spinel CdGa2O4 in No. 227 by DSH -> theoretical band-gap energy 4.53 eV; vs lab value: band gap 3.5 eV (powder, diffuse reflectance)
HfSSe in No. 156, at a pressure of 4 GPa by rVV10 -> mean atomic volume 22.3 A^3/atom
BeAg2PbTe3Se in No. 1 by DFT-PBEsol -> enthalpy of formation -0.13 eV per atom
Y2H2O2SeS in No. 6, in the unit cell of In2H2O2SeS by DD-RSH-CAM -> theoretical lowest direct band-gap energy E_dir 4.242 eV
SnB2TiSe6 in No. 148 by SOGGA (remark: without LO-TO splitting) -> highest Γ-point phonon frequency 715 cm-1
SrGaScS4 in No. 125 by hybrid DFT (HSE06) -> theoretical lowest direct band-gap energy E_dir 3.671 eV, hole conductivity effective mass (directional harmonic mean) 1.415 m0, G_VRH 16.95 GPa, Hill Young's modulus E_H 43.61 GPa, C11 53.19 GPa, C12 17.21 GPa
BaV2As2O11 in No. 166 by DFT (r2SCAN) -> theoretical band-gap energy 0.74 eV
wolframite InTaO4 in No. 13, +0.5% uniaxial strain parallel to [010] by r²SCAN+SOC -> mean atomic volume 12.1 A^3/atom; vs lab value: unstrained InTaO4 (P2/c): volume 11.98 Å³/atom (diffraction)
CsNaPdH2 in I4mm, +0.75% biaxial strain in the (001) plane by hybrid DFT (HSE06) -> theoretical band-gap energy 0.85 eV
ordered Zn0.25Mg0.75S0.75Se0.25 in No. 160 by hybrid DFT (HSE06) -> theoretical band-gap energy 3.31 eV
Ni2In3 in No. 164, (11-20) biaxial strain, ε = +1% by DFT (r2SCAN) -> lowest zone-center optical phonon frequency (negative if imaginary) 108.6 cm-1
Cs2FCl in No. 166 by HSE06+BSE -> lowest direct exciton binding energy 0.980 eV, lowest bright exciton energy 5.367 eV, n at 589 nm including e–h interaction 1.673
Bi2CrInO6 in No. 146 by AM05 -> highest spin moment of any atom 2.751 Bohr magnetons
ordered Cs0.5K1.5AgSb in No. 6 by PET-OMat-S+D3(BJ) (machine-learned potential) -> G_VRH 7.33 GPa, Hill Young's modulus E_H 19.35 GPa, highest Γ-point phonon frequency of the simulation cell 190.3 cm-1, mixing energy relative to K2AgSb and Cs2AgSb in the Cmcm structure 14.66 meV atom⁻¹, polycrystalline Poisson's ratio ν (Hill average) 0.320, polycrystalline longitudinal elastic wave velocity v_l 2.571 km s⁻¹
HgZn3Se4 in P-43m by PET-OMat-S (machine-learned potential) -> enthalpy of formation -0.57 eV per atom
Rh2Sn3Pb in Fmm2, at 6 GPa by DFT (LDA) -> DOS within ~0.2 eV of E_F 0.405 states/eV per atom
CdHg5Se2Te4 in No. 5 by r²SCAN+D3(BJ)-ATM -> enthalpy of formation -0.26 eV per atom
In2Se in P-3m1, -0.5% biaxial strain in the (11-20) plane by MACE-MPA-0 (machine-learned potential) -> E(ε) − E(0) 0.239 meV atom⁻¹, avg. in-plane stress (+ = tension) -0.267 GPa
BaZnNiGa in R3m by DFT-PBEsol -> mean atomic volume 22.2 A^3/atom
Ba2SrS3 in No. 71 by DFT-PBEsol -> static relative permittivity 14.1
Mg5TiGa2 in C222 by SOGGA -> enthalpy of formation -0.03 eV per atom
MoCuAl in Imma by MACE-MPA-0 (machine-learned potential) -> enthalpy of formation -0.14 eV per atom
Cs2AuBr in No. 166 by SevenNet-0 (machine-learned potential) -> mean atomic volume 51.4 A^3/atom
In3Al3P2Sb4 in P3m1 by hybrid DFT (HSE06) -> Θ_D (elastic) 275.2 K
ordered In0.2Ga0.8N in No. 44 by DFT-PBEsol -> electron effective mass m* 0.12 m0
rutile MoO2 by MS2 -> DOS within ~0.2 eV of E_F 0.175 states/eV per atom, spin polarisation of the electronic states near the Fermi level 99.79 %, highest spin moment of any atom 1.822 Bohr magnetons
SrScGa in No. 129 by hybrid DFT (HSE06) -> mean atomic volume 29.0 A^3/atom
ordered Zn0.5Cd0.5N6 in No. 1 by DFT-PBEsol -> average electronic part of the relative permittivity 3.067, n_∞ (orientational average) 1.751
Na2ScGaS4 in I-4 by GW (G0W0@PBEsol) -> theoretical band-gap energy 4.64 eV
ordered ZnSe0.6S0.2Te0.2 in No. 8, (001) biaxial strain, ε = -1% by DFT-PBEsol (remark: without LO-TO splitting) -> highest Γ-point phonon frequency 312 cm-1
Al3GaP2As2 in Amm2, -1.6% uniaxial strain along [100] by GFN1-xTB (tight binding) -> mean atomic volume 21.6 A^3/atom
CdZn4Te5 in P3m1, -2% biaxial strain in the (0001) plane by DFT-PBEsol (remark: without LO-TO splitting) -> highest Γ-point phonon frequency 206 cm-1